Simulation summary

Formula & experiment & Functional & Volume per atom [Å3/atom] \\
\hline
ZnAl$_2$O$_4$ spinel & volume 9.46 Å³/atom (diffraction) & WC & 9.5 \\